{"formula": "Ag2ZnSiS2Te2", "sg": "Pm, monoclinic", "xc": "PET-MAD-S 1.6 (machine-learned potential)", "shear modulus (VRH average) [GPa]": 17.70, "E_VRH [GPa]": 47.42, "highest Γ-point phonon frequency of the simulation cell [cm^-1]": 451.4, "energy difference ΔE with respect to the Fmm2 ordered configuration [meV atom⁻¹]": 4.530, "isotropic Poisson ratio (VRH)": 0.340, "polycrystalline longitudinal elastic wave velocity vl [km/s]": 3.735}
{"formula": "La2Ru3Pd4", "sg": "Fmmm, orthorhombic", "xc": "MACE-MPA-0 (machine-learned potential)", "E_f [eV atom⁻¹]": -0.33}
{"formula": "RbAg2PS4", "sg": "I-42m, tetragonal", "xc": "HSE06@PBE", "calculated energy band gap [eV]": 2.33}
{"formula": "Cu4Cd3SnBi4", "sg": "P-43m, cubic", "xc": "DFT-PBEsol", "E_f [eV atom⁻¹]": 0.08}
{"formula": "Zr3AlN", "sg": "Cmcm, orthorhombic", "xc": "DFT-r2SCAN", "longest N bond length in the first coordination shell [angstrom]": 2.307}
{"formula": "Ba2BiTaO6", "sg": "C2/m", "case": "-1% uniaxial strain along [100]", "xc": "DFT-PBEsol", "lowest Γ-point phonon frequency excluding acoustic modes (imaginary reported as negative) [cm^-1]": 63.58, "ε∞ (isotropic average)": 5.705, "n∞ (orientational average)": 2.389}
{"formula": "TlHBr2", "sg": "I4/mcm", "xc": "SG4", "elastic tensor component C33 [GPa]": 16.23, "elastic tensor component C44 [GPa]": 6.24, "isotropic Poisson ratio (VRH)": 0.313, "polycrystalline longitudinal elastic wave velocity vl [km/s]": 2.108, "polycrystalline shear wave velocity [km/s]": 1.100, "θD from elastic constants [K]": 122.0}
{"formula": "AlBi3Mo4N12", "sg": "C2, monoclinic", "xc": "B3PW91", "calculated minimum direct energy gap [eV]": 2.182}
{"formula": "TiMo2Si3Ge3", "sg": "C2, monoclinic", "case": "+1.2% uniaxial deformation along [010]", "xc": "DFT (LDA)", "DOS near EF (about ±0.2 eV) [states/eV per atom]": 0.379}
{"formula": "Rb2HfCl4Br2", "sg": "C2/m, monoclinic", "xc": "rSCAN", "remark": "doubtful: it includes the strain energy of another functional's geometry", "E_f [eV atom⁻¹]": -2.17}
{"formula": "CsScMnBr6", "sg": "P312, trigonal", "xc": "DFT-HSE06", "unit-cell edge length a [angstrom]": 6.975, "c [angstrom]": 8.215, "crystal density [g cm⁻³]": 3.417, "mean nearest-neighbour (NN) spacing [angstrom]": 2.776}
{"formula": "pyrite-type GeN2", "xc": "DFT-r2SCAN", "V/N [A^3/atom]": 8.6}
{"formula": "Y5Ti3N8", "sg": "R-3m, rhombohedral", "xc": "DFT-PBEsol", "V/N [A^3/atom]": 12.2}
{"formula": "double perovskite Sr2AlTaO6", "sg": "Fm-3m", "case": "+1.5% biaxial strain in the (110) plane", "xc": "DFT-PBEsol", "calculated minimum direct energy gap [eV]": 3.442}
{"formula": "InAl3P2SbAs", "sg": "Cm, monoclinic", "case": "biaxially strained by +2% in the (100) plane", "xc": "optPBE-vdW", "electron effective mass m* [m_e]": 0.13}
{"formula": "Ir2PtAl3", "sg": "P4/mmm", "xc": "HSE12", "V/N [A^3/atom]": 13.7}
{"formula": "H2V2O5", "sg": "C2/m, monoclinic", "case": "biaxially strained by -2.4% in the (001) plane", "measured": "H2V2O5 (C2/m): optical gap = 1.2 eV (nanostructure, absorption onset from reflectance)", "xc": "DFT-PBEsol", "calculated energy band gap [eV]": 0.00}
{"formula": "Pt4In3Sn", "sg": "Fmmm, orthorhombic", "case": "using the Pt4In3Ga cell parameters", "xc": "DFT-r2SCAN", "bulk modulus B [GPa]": 198}
{"formula": "Cd5SSeTe3", "sg": "R3m, rhombohedral", "xc": "Stillinger-Weber (force field)", "V/N [A^3/atom]": 30.7}
{"formula": "Mn3Fe6Ni4Pd2", "sg": "P-1, triclinic", "xc": "DFT-PBEsol", "remark": "doubtful", "E_f [eV atom⁻¹]": 0.05}
{"formula": "Pb2CdSnS4", "sg": "R3m, rhombohedral", "xc": "r2SCANh", "calculated energy band gap [eV]": 1.04}
{"formula": "YFeIn", "sg": "C2/m", "xc": "DFT-PBEsol", "remark": "without LO-TO splitting", "ω_max(Γ) [cm^-1]": 294}
{"formula": "C24H16F4I2N2", "sg": "P-1", "case": "+1.2% uniaxial strain along [010]", "xc": "RS-DDH", "calculated minimum direct energy gap [eV]": 5.360}
{"formula": "Sn4SiGe3", "sg": "R3m, rhombohedral", "case": "+0.75% uniaxial deformation along [0001]", "xc": "DFT-PBEsol", "V/N [A^3/atom]": 28.3}
{"formula": "cubic potassium cadmium fluoride", "sg": "Pm-3m, cubic", "case": "using the RbCdF3 cell parameters", "xc": "DD-r2SCANH", "calculated minimum direct energy gap [eV]": 9.922, "optical transition energy (median) [eV]": 19.55}
{"formula": "Ir2Ge3", "sg": "C2/c, monoclinic", "xc": "DFT (LDA)", "remark": "doubtful: it includes the strain energy of another functional's geometry", "E_f [eV atom⁻¹]": -0.28}
{"formula": "molybdenum monoarsenide", "sg": "Cmcm, orthorhombic", "case": "using the NbAs cell parameters", "xc": "DFT-r2SCAN", "DOS near EF (about ±0.4 eV) [states/eV per atom]": 0.747, "shear modulus (VRH average) [GPa]": 54.37, "E_VRH [GPa]": 142.3, "isotropic Poisson ratio (VRH)": 0.309, "polycrystalline longitudinal elastic wave velocity vl [km/s]": 4.883, "polycrystalline shear wave velocity [km/s]": 2.568}
{"formula": "LaAgAuGa2", "sg": "P4/nmm", "case": "on the lattice of LaRhAuGa2", "xc": "DFT-HSE06", "calculated energy band gap [eV]": 0.00}
{"formula": "NaCaClBr2", "sg": "Cmcm", "xc": "DFT-PBEsol", "lowest Γ-point phonon frequency excluding acoustic modes (imaginary reported as negative) [cm^-1]": 28.13}
{"formula": "Pu2C3-type yttrium sesquicarbide", "case": "+2.4% uniaxial deformation along [001]", "xc": "TM", "DOS near EF (about ±0.4 eV) [states/eV per atom]": 0.348}
{"formula": "Hf2Mo2TiO10", "sg": "R3m", "xc": "TPSS", "remark": "doubtful: it includes the strain energy of another functional's geometry", "E_f [eV atom⁻¹]": -2.66}
{"formula": "AgSbAs", "sg": "P213, cubic", "case": "at 1 gigapascals", "xc": "HSE12s", "DOS near EF (about ±0.4 eV) [states/eV per atom]": 0.401}